Calculated properties

[HSE] Co3Pt in No. 139: calculated energy gap = 0.00 eV
[GGA-PBEsol] LaZrP2 in No. 166: cell volume per atom = 21.6 Å^3/atom
[HSE] ordered Ba0.5Sr0.5SnN2 in No. 82, superlattice with 1/1 periodicity: calculated energy gap = 2.37 eV
[optPBE-vdW] NiAs-type SnCu in No. 194: DOS near EF (about ±0.4 eV) = 0.332 states/eV per atom
[r²SCAN] YCoFeSi2 in No. 119: formation enthalpy = -0.67 eV/atom
[PET-OMAD-S (machine-learned potential)] Cs2Au2TeSe in Amm2, 1 + 1 superlattice: highest Γ-point phonon frequency of the simulation cell = 224.2 cm^-1
[r²SCAN] AgAuF4 in Pmmm, 1 + 1 superlattice: DOS near EF (about ±0.4 eV) = 0.419 states/eV per atom
[MACE-MPA-0 (machine-learned potential)] Y6HfTiO2 in Pmma, 2 + 2 superlattice: B0 = 77 GPa
[MACE-MPA-0 (machine-learned potential)] L12 ZrIr3: cell volume per atom = 15.9 Å^3/atom [measured: volume 15.33 Å³/atom (diffraction)]
[r²SCAN] WAs in No. 62: lattice parameter a = 6.108 Å, b-axis length = 3.396 Å, c-axis length = 6.295 Å, calculated density = 13.16 g/cm³, average nearest-neighbor distance = 2.552 Å, mean separation ⟨d⟩ between tungsten and its 8 closest neighbors = 2.661 Å
[r2SCAN+rVV10] TiTaNbCo in No. 216: formation enthalpy = -0.01 eV/atom
[MVS] Ba2CuZn4Ge3 in P-4m2: calculated energy gap = 0.00 eV
[HSE] ordered Rb0.5K0.5CuC2 in No. 115, superlattice with 1/1 periodicity: calculated energy gap = 3.28 eV
[HSE] Li3AgH4Se2S2 in No. 3, superlattice with 2/2 periodicity (remark: doubtful): harmonic mean of the directional hole effective masses = 0.858 m₀
[HSE] sphalerite-type CdSe: calculated energy gap = 1.17 eV [measured: band gap 1.7 eV (sphalerite, 300 K, direct)]
[r²SCAN] Sr2Ag2Bi2Se3S3 in Pm, 1 + 1 superlattice: me* = 0.32 m₀